Experiment gives Re3B (Cmcm) a = 2.89, b = 9.313, c = 7.258 Å (diffraction, on the paper's own axes). At the optB86b-vdW level, Re₃B in Cmcm shows a cell parameter a of 2.896 Å, a lattice constant b of 9.378 Å and a c-axis lattice parameter of 7.308 Å. When KCuF3 (I4/mcm) is measured, a = 5.828, c = 7.822 Å (tetragonal distorted perovskite, 78 K). According to AM05, type-a potassium copper fluoride has a cell parameter a of 5.870 Å and a c-axis lattice parameter of 7.840 Å. Experimentally, TiCo (Pm-3m) has a = 2.994 Å (cubic). According to r²SCAN, B2 TiCo in Pm-3m has a cell parameter a of 2.994 Å. In experiments on PdAg2O2 (Immm), a = 3.008, b = 4.555, c = 9.898 Å (diffraction, on the paper's own axes). At the vdW-DF-cx level, PdAg₂O₂ in Immm shows a cell parameter a of 2.982 Å, a lattice constant b of 4.530 Å and a c-axis lattice parameter of 9.895 Å. According to r²SCAN, YAu3 in Pmmn has a cell parameter a of 5.023 Å, a lattice constant b of 6.202 Å and a c-axis lattice parameter of 5.097 Å. Experiment gives InBiBa2Se5 (Cmc21) a = 4.328, b = 19.117, c = 13.181 Å (293 K, diffraction, on the paper's own axes). According to r²SCAN, InBiBa₂Se₅ in Cmc2₁ has a cell parameter a of 4.341 Å, a lattice constant b of 19.290 Å and a c-axis lattice parameter of 13.355 Å. As measured, Ba3MgTa2O9 (P-3m1) has a = 5.774, c = 7.094 Å (diffraction). According to vdW-DF-cx, Ba3MgTa2O9 in P-3m1 has a cell parameter a of 5.764 Å and a c-axis lattice parameter of 7.083 Å. Experiment gives TiN (Fm-3m) a = 4.23 Å. According to PBE0, titanium nitride (TiN) has a cell parameter a of 4.206 Å. In experiments on Cs2MgSn3Se8 (P212121), a = 7.905, b = 12.766, c = 18.474 Å (293 K, diffraction, on the paper's own axes). According to MS2, Cs2MgSn3Se8 in P212121 has a cell parameter a of 8.019 Å, a lattice constant b of 13.244 Å and a c-axis lattice parameter of 18.636 Å. In the lab, IrZr (Pm-3m) shows a = 3.318 Å (B2). At the LDA level, B2 IrZr shows a cell parameter a of 3.246 Å. Experimentally, WCl6 (R-3) has a = 6.09, c = 16.68 Å (α). At the r2SCAN+D4 level, alpha-tungsten hexachloride shows a cell parameter a of 6.127 Å and a c-axis lattice parameter of 16.790 Å. In experiments on Ni31Si12 (P321), a = 6.671 Å (trigonal P321, diffraction). According to B3LYP, γ-Ni₃₁Si₁₂ has a cell parameter a of 6.656 Å and a c-axis lattice parameter of 12.439 Å.